{"formula": "cubic CsPbF3", "sg": "Pm-3m", "xc": "PBE+D3(BJ)", "bulk modulus K [GPa]": 41}
{"formula": "ZnBeSeTe", "sg": "P3m1, No. 156", "xc": "optB88-vdW", "bulk modulus K [GPa]": 57}
{"formula": "Li2F", "sg": "P-3m1, No. 164", "xc": "r2SCAN", "bulk modulus K [GPa]": 34}
{"formula": "AlInSb2", "sg": "P-4m2, No. 115", "xc": "PET-OMat-S (machine-learned potential)", "bulk modulus K [GPa]": 43}
{"formula": "ZnHg2Te3", "sg": "P3m1, No. 156", "xc": "MACE-MPA-0 (machine-learned potential)", "bulk modulus K [GPa]": 37}
{"formula": "SnGeO4", "sg": "Cmmm, No. 65", "xc": "r2SCAN", "bulk modulus K [GPa]": 230}
{"formula": "hcp Au", "sg": "P63/mmc", "xc": "r2SCAN", "bulk modulus K [GPa]": 151, "expt.": "Au (fcc, Fm-3m): bulk modulus 173.5 GPa (298 K)"}
{"formula": "TiZrCa2O6", "sg": "P4mm, No. 99", "xc": "rigid-ion Morse (force field)", "bulk modulus K [GPa]": 154}
{"formula": "In2PSb", "sg": "R3m, No. 160", "xc": "MACE-MPA-0 (machine-learned potential)", "bulk modulus K [GPa]": 48}
{"formula": "L12 AuPd3", "sg": "Pm-3m", "xc": "EAM (force field)", "bulk modulus K [GPa]": 182}
{"formula": "Sn2Cd2SeTe3", "sg": "P4/mmm, No. 123", "xc": "MACE-MPA-0 (machine-learned potential)", "bulk modulus K [GPa]": 40}
{"formula": "cupric oxide", "sg": "P6_3mc, No. 186", "xc": "SevenNet-l3i5 (machine-learned potential)", "bulk modulus K [GPa]": 125}
{"formula": "MoSnPbO6", "sg": "P312, No. 149", "xc": "SevenNet-0 (machine-learned potential)", "bulk modulus K [GPa]": 77}
{"formula": "La2I3Br3", "sg": "P-6, No. 174", "xc": "PET-MAD-S 1.6 (machine-learned potential)", "bulk modulus K [GPa]": 27}
{"formula": "TaMg2Sb3O12", "sg": "Cmm2, No. 35", "xc": "MACE-MPA-0 (machine-learned potential)", "bulk modulus K [GPa]": 162}
{"formula": "Al4P3As", "sg": "Amm2", "xc": "PBEsol", "bulk modulus K [GPa]": 83}
{"formula": "MnBr2", "sg": "R-3m", "xc": "LDA", "remark": "not the ground state", "bulk modulus K [GPa]": 28, "expt.": "MnBr2 (P-3m1): bulk modulus 18.7 GPa"}
{"formula": "Hf2Zr2C3N", "sg": "R3m", "xc": "MACE-MPA-0 (machine-learned potential)", "bulk modulus K [GPa]": 269}
{"formula": "NbTiC2", "sg": "P4/mmm, No. 123", "xc": "PBE", "bulk modulus K [GPa]": 280}
{"formula": "Mo2VSi6", "sg": "Fmmm, No. 69", "xc": "SevenNet-l3i5 (machine-learned potential)", "bulk modulus K [GPa]": 201}
{"formula": "GaTlSeTe", "sg": "P-6m2, No. 187", "xc": "PET-OMat-S+D3(BJ) (machine-learned potential)", "bulk modulus K [GPa]": 27}
{"formula": "TiSiO4", "sg": "Cmmm", "xc": "PBEsol", "bulk modulus K [GPa]": 257}
{"formula": "alpha-tungsten trioxide", "sg": "P4/nmm, No. 129", "xc": "r2SCAN+rVV10", "bulk modulus K [GPa]": 186, "expt.": "WO3 (P21/c): bulk modulus 27 GPa"}
{"formula": "Zr4GeSi7", "sg": "C2, No. 5", "xc": "PET-OMat-S (machine-learned potential)", "bulk modulus K [GPa]": 117}
{"formula": "SnAg2Au", "sg": "P-6m2, No. 187", "xc": "MACE-MPA-0 (machine-learned potential)", "bulk modulus K [GPa]": 66}
{"formula": "zinc-blende ZnO", "xc": "PET-OMat-S (machine-learned potential)", "bulk modulus K [GPa]": 128, "expt.": "ZnO (P63mc): bulk modulus 143 GPa"}
{"formula": "SnGeBi2Te5", "sg": "P1", "case": "P1 order with 56% unlike pairs", "xc": "PET-OMAD-S (machine-learned potential)", "bulk modulus K [GPa]": 31}
{"formula": "Ge2Sc2Te5", "sg": "P-3m1, No. 164", "xc": "rVV10", "bulk modulus K [GPa]": 36}
{"formula": "LiCl", "sg": "P63mc", "xc": "PBEsol", "bulk modulus K [GPa]": 26, "expt.": "LiCl (rocksalt, Fm-3m): bulk modulus 29.8 GPa (298 K, isothermal, from compiled compressibilities)"}
{"formula": "Cd2AsI", "sg": "R3m, No. 160", "xc": "PBEsol", "bulk modulus K [GPa]": 27}
{"formula": "CuAu2Zr6", "sg": "C2/m, No. 12", "xc": "SevenNet-0 (machine-learned potential)", "bulk modulus K [GPa]": 112}
{"formula": "SnBi2CaO6", "sg": "R-3, No. 148", "xc": "SevenNet-l3i5 (machine-learned potential)", "bulk modulus K [GPa]": 73}